{"compound": "orthorhombic ordered GaP₀.₄As₀.₆", "space_group": "Imm2, no. 44", "system": "(100) face, 7.9 Å film", "method": "DFT-LDA", "ionization potential [eV]": 5.30}
{"compound": "trigonal ordered Cd₀.₅Hg₀.₅Te", "space_group": "P3m1, no. 156", "system": "(112̄0) face, 4.6 Å film", "method": "GGA-PBEsol", "ionization potential [eV]": 5.37}
{"compound": "tungsten disulphide", "system": "neutral sulfur-on-tungsten antisite (SW) in a sheet, 36-atom cell", "method": "DFT-LDA", "ionization potential [eV]": 5.59}
{"compound": "rutile germanium oxide", "space_group": "P4₂/mnm, no. 136", "system": "(110) face, 12.5 Å film", "method": "revPBE+D3(BJ)", "ionization potential [eV]": 7.75}
{"compound": "orthorhombic Ag1 Se1 Tl1", "space_group": "Pnma, no. 62", "system": "(010) face, 4.6 Å film", "method": "DFT-LDA", "ionization potential [eV]": 4.18}
{"compound": "chalcopyrite AgGaS2", "space_group": "I-42d", "system": "(110) surface, 6.0 Å film", "method": "GGA-PBE", "ionization potential [eV]": 6.00}
{"compound": "zinc blende ZnS", "system": "(110) face, 7.7 Å film", "method": "HSE06@PBE", "ionization potential [eV]": 6.93, "experiment": "ionisation energy 7.5 eV ((110) face, photoemission)"}
{"compound": "orthorhombic O4 Sn1 V1", "space_group": "Cmmm, no. 65", "system": "(100) face, 13.0 Å film", "method": "GGA-PBEsol", "ionization potential [eV]": 6.54}
{"compound": "rhombohedral ordered Sn₀.₂₅Si₀.₂₅Ge₀.₅", "space_group": "R3m, no. 160", "system": "(112̄0) face, 6.3 Å film, hydrogen-capped", "method": "rev-vdW-DF2", "ionization potential [eV]": 4.88}
{"compound": "rhombohedral Bi1 Sb1 Sn1 Te4", "space_group": "R3m, no. 160", "system": "free-standing 2D crystal, 2 layers", "method": "r2SCAN+rVV10", "remark": "doubtful", "ionization potential [eV]": 4.96}
{"compound": "chalcopyrite silver indium telluride", "system": "(110) face, 9.1 Å film", "method": "HSE06@PBE", "ionization potential [eV]": 5.66}
{"compound": "orthorhombic Cl1 Ga1 Te1", "space_group": "Pnnm, no. 58", "system": "free-standing 2D crystal, 2 layers", "method": "SCAN", "ionization potential [eV]": 6.80}